crystal & symmetry & case & theory & remark & calculated energy band gap [eV] & experiment \\
\hline
trigonal Ge$_{4}$Sn$_{2}$S$_{3}$Te$_{3}$ & P3m1, no. 156 & - & r2SCAN & doubtful: the gap is so narrow that the bands may be crossed or inverted & 0.12 & - \\
B2 RuAl & Pm-3m & +1.5% shear strain between [001] and [110] & PBEsol & - & 0.00 & unstrained RuAl (Pm-3m): band gap 0 eV (metallic, no gap) \\
trigonal Al$_{4}$In$_{2}$As$_{3}$P$_{3}$ & P3m1, no. 156 & -1.5% biaxial strain in the (0001) plane & HSE06 & - & 1.31 & - \\
trigonal PtNa$_{2}$C$_{6}$N$_{6}$ & P$\bar{3}$1m, no. 162 & +1.5% biaxial strain in the (0001) plane & mTASK & - & 6.58 & - \\
orthorhombic Ga$_{6}$InAs$_{5}$P$_{2}$ & Imm2, no. 44 & - & r2SCAN & - & 0.96 & - \\
Ca2ZnNSb & P21/m & -0.5% biaxial strain in the (100) plane & HSE06 & - & 0.83 & - \\
orthorhombic ReTa$_{3}$S$_{6}$Se$_{2}$ & Imm2, no. 44 & -1.5% biaxial strain in the (010) plane & HISS & - & 0.00 & - \\
rhombohedral VBiF$_{6}$ & R$\bar{3}$, no. 148 & on the lattice of BiCrF6 & HSE06 & - & 3.55 & - \\
Cr3C2 & Cmcm & +3% biaxial strain in the (001) plane, other dimensions held & HSE06 & - & 0.00 & unstrained Cr3C2 (Pnma): band gap 0 eV (metallic, no gap) \\
tetragonal WNbNaO$_{6}$ & P$\bar{4}$2$_{1}$m, no. 113 & -0.5% biaxial strain in the (001) plane & r2SCAN & - & 2.81 & - \\
CsK3S2 & P-4m2 & on the lattice of CsRb3S2 & optB88-vdW & - & 1.72 & - \\
tetragonal dizirconium silicide & I4/mcm, no. 140 & +0.75% uniaxial strain along [001] & LDA & - & 0.00 & unstrained Zr2Si (tetragonal, I4/mcm): band gap 0 eV (metallic, no gap) \\
tetragonal InCu$_{2}$Y$_{2}$ & P4/mbm, no. 127 & - & PBEsol & - & 0.00 & - \\
NaAlS2 & P-3m1 & - & HSE06 & - & 3.72 & - \\
orthorhombic Cu$_{5}$Pt & Cmmm, no. 65 & at 5 GPa & r2SCAN & - & 0.00 & - \\
tetragonal Sc$_{4}$PSe$_{3}$ & I4/mmm, no. 139 & - & HSE12s+SOC & - & 0.00 & - \\
orthorhombic BNH$_{5}$Br & Cmc2$_{1}$, no. 36 & - & r²SCAN+D3(BJ) & - & 5.76 & - \\
C4H10N2S4 & P21/c & - & r²SCAN+D3(BJ) & - & 0.60 & - \\
orthorhombic ordered EuMg$_{0.5}$Zn$_{0.5}$Al$_{3}$ & C222, no. 21 & - & optB86b-vdW+U & - & 0.00 & - \\
orthorhombic BiGa$_{2}$SbO$_{8}$ & Immm, no. 71 & on the lattice of In2BiSbO8 & HSE06 & - & 0.43 & - \\
triclinic C$_{5}$H$_{4}$N$_{2}$O$_{3}$Te$_{2}$ & P$\bar{1}$, no. 2 & - & M11 & - & 7.13 & - \\
Co4Ta2Si3Ge & Amm2 & on the lattice of Co4V2Si3Ge & HSE06 & - & 0.00 & - \\
tetragonal BiUTe & P4/nmm, no. 129 & +3% biaxial strain in the (001) plane & HSE06 & - & 0.00 & - \\
orthorhombic Fe$_{5}$TiB$_{2}$ & Immm, no. 71 & - & PBEsol & - & 0.00 & - \\